Simulation summary

| Formula | Symmetry | System | Functional | Remark | Result | experimental value |
|---|---|---|---|---|---|---|
| SnHfSi2O8 | #3 | (010) biaxial strain, ε = -1% | PET-OMAD-S (machine-learned potential) | - | volume per atom 10.9 A^3/atom | - |
| In2GaNAs2 | Imm2 | - | LDA | - | E_form -0.16 eV atom⁻¹ | - |
| antiperovskite lithium oxybromide | - | - | r²SCAN | - | theoretical minimum vertical band gap 5.160 eV | - |
| lithium gadolinium carbide (Li23Gd6C) | #225 | - | PBE+U | - | volume per atom 22.5 A^3/atom | - |
| indium gallium nitride (InGa2N3) | #8 | (100) biaxial strain, ε = +2% | GFN1-xTB (tight binding) | - | E(ε) − E(0) 6.365 meV per atom; average in-plane stress (σ_xx + σ_yy)/2 (tensile > 0) 3.477 GPa | - |
| intermetallic Au2Bi | #227 | P = 1 GPa | GGA-PBE | - | volume per atom 21.8 A^3/atom | Au2Bi (Fd-3m) at ambient pressure: volume 20.87 Å³/atom (diffraction) |
| BaCu2Se2 | I4/mmm | - | GGA-PBE | - | VRH shear modulus G 19.84 GPa; Young's modulus (Voigt–Reuss–Hill average) 53.22 GPa; c11 107.1 GPa; c12 19.17 GPa; c13 39.48 GPa | - |
| monoclinic ZrO2 | P21/c | -3% biaxial strain in the (001) plane | GGA-PBE | - | theoretical band gap 3.97 eV | unstrained ZrO2 (P21/c): band gap 5.5 eV |
| magnesium zinc oxide (Mg3ZnO4) | #12 | (001) biaxial strain, ε = +1% | rigid-ion Morse (force field) | - | volume per atom 9.5 A^3/atom | - |
| Sc2Y2AlN5 | R3m | - | rev-vdW-DF2 | doubtful: the gap is so narrow that the bands may be crossed or inverted | theoretical band gap 0.09 eV | - |
| intermetallic CrFeHgZn | #99 | P = 8 GPa | SevenNet-l3i5 (machine-learned potential) | not the ground state; doubtful: it relaxed to a cell whose proportions differ from the given one's by over 8% | volume per atom 14.3 A^3/atom | - |
| Fe4O5 | Cmcm | - | HSE06 | - | theoretical band gap 0.00 eV | - |